Simulation summary

When WMo5N6 in No. 12 (+2% uniaxial strain along [010]) is calculated with GGA-PBEsol, the longest W–neighbour distance in the first coordination sphere is 2.156 Å and the average lateral strain is -0.502 %. When H2CoO2 in P-3m1 is calculated with HSE, the maximum atom-resolved spin moment is 2.744 μB. We ran AM05 on CdZnS2 in P3m1 (+2.4% biaxial strain in the (0001) plane, other dimensions held) and found that its E(ε) − E(0) is 9.511 meV atom⁻¹ and its half-trace of the in-plane stress tensor (compression negative) is 3.089 GPa. We ran MACE-MPA-0 (machine-learned potential) on HfNbN2 in No. 187 and found that its formation energy per atom is -1.26 eV/atom. When LaAlTa2O8 in No. 5 is calculated with GGA-PBE, the calculated band-gap energy is 3.45 eV. When IrCo2Ni in No. 25 is calculated with GGA-PBE, the net magnetic moment μ is 1.11 μ_B/atom. When a 2D slab of CdMnCl4 (-1% uniaxial strain in its plane, at right angles to a shortest lattice vector) is calculated with GGA-PBE (remark: doubtful), the orientationally averaged effective hole mass (harmonic average) is 1.579 mₑ. We ran GGA-PBEsol on ThGeS in No. 139 (remark: doubtful) and found that its electronic density of states near the Fermi level (within about 0.2 eV) is 0.250 states/eV per atom. In experiments on V2O3 (R-3c), the volume is 9.88 Å³/atom (diffraction). We ran PET-OMAD-S (machine-learned potential) on V2O3 in No. 166 and found that its V/N is 18.0 Å^3/atom. We ran GGA-PBEsol on ZrFe2C in No. 225 (remark: doubtful) and found that its electronic density of states near the Fermi level (within about 0.2 eV) is 0.110 states/eV per atom. When Mo4Te7S in Cm (+3% biaxial strain in the (001) plane) is calculated with rev-vdW-DF2, the half-trace of the in-plane stress tensor (compression negative) is 2.218 GPa. We ran PET-OMAD-S (machine-learned potential) on Li8TiO6 in No. 148 and found that its V/N is 8.2 Å^3/atom. We ran GGA-PBE on Ni3Pd in No. 225 (remark: without LO-TO splitting) and found that its top zone-centre optical mode is 225 cm-1. When Ta2Mo4CN5 in P3m1 is calculated with GGA-PBEsol, the electronic density of states near the Fermi level (within about 0.4 eV) is 0.385 states/eV per atom. When SnGe2SiO8 in Cmm2 is calculated with MACE-MPA-0+D3(BJ) (machine-learned potential), the formation energy per atom is -2.09 eV/atom. When Bi2TiAlO6 in No. 87 (at 12 GPa) is calculated with DFT-LDA, the V/N is 10.5 Å^3/atom. We ran GGA-PBE on TiNbCu2 in Pmm2 and found that its longest Nb–neighbour distance in the first coordination sphere is 2.827 Å. When Cr3Fe3Ga2C2 in P-4m2 is calculated with r²SCAN, the net magnetic moment μ is 1.14 μ_B/atom. As measured, MgSiO3 (enstatite, Pbca) has a band gap of 8.8 eV (300 K, normal-incidence specular reflectance). We ran r2SCAN+rVV10 on high-temperature clinoenstatite (MgSiO3) in C2/c and found that its calculated band-gap energy is 5.40 eV. When Hg2SeS in P-4m2 (-3.6% biaxial strain in the (100) plane) is calculated with Stillinger-Weber (force field), the E(ε) − E(0) is 20.11 meV atom⁻¹ and the half-trace of the in-plane stress tensor (compression negative) is -3.347 GPa. When Ta2CSi in No. 166 is calculated with GGA-PBEsol, the V/N is 13.8 Å^3/atom. As measured, unstrained Ge2SSe (alloy, Pnma) has a band gap of 1.38 eV (polarised absorption and photoreflectance). We ran rev-vdW-DF2 on Ge2SSe in No. 31 (+1.6% biaxial strain in the (010) plane, other dimensions held) and found that its calculated band-gap energy is 1.10 eV. When Pb2HfZrO6 in No. 123 is calculated with r²SCAN, the V/N is 14.2 Å^3/atom. We ran r²SCAN on InGa4AlP6 in No. 156 and found that its formation energy per atom is -0.50 eV/atom.